DFT-PBE run on NbO2 in I41/amd finished: volume = 12.0 Å³/atom; vs measured: NbO2 (I41/a): volume 11.72 Å³/atom (diffraction)
r2SCAN+D3(BJ) run on tetragonal Al3AsSb2 in I-4m2 finished: lowest optical phonon at the zone centre (negative if imaginary) = 64.22 cm⁻¹
SevenNet-l3i5 (machine-learned potential) run on Zr3Mo3C4Si2 in P-3m1 finished: bulk modulus = 199 GPa
RPBE run on GaSe (gallium selenide), 2D form, on the lattice of GaS finished: calculated smallest direct gap = 2.773 eV
vdW-DF-C09 run on monoclinic ScSb3SeTe5 in Pm finished: mean electron mass = 0.22 m_e
DFT-PBE run on KScTi2O6 in P4/mmm (remark: doubtful) finished: mean electron mass = 0.60 m_e
DFT-PBE run on NiPdGe in P-62m finished: volume = 13.8 Å³/atom
DFT-PBEsol run on monoclinic ZrWO5 (zirconium tungsten oxide) in Pm, +1% biaxial strain in the (001) plane finished: hole mass (harmonic mean over directions) = 2.038 m_e, energy relative to the unstrained cell = 2.319 meV/atom, mean in-plane stress, positive in tension = 3.042 GPa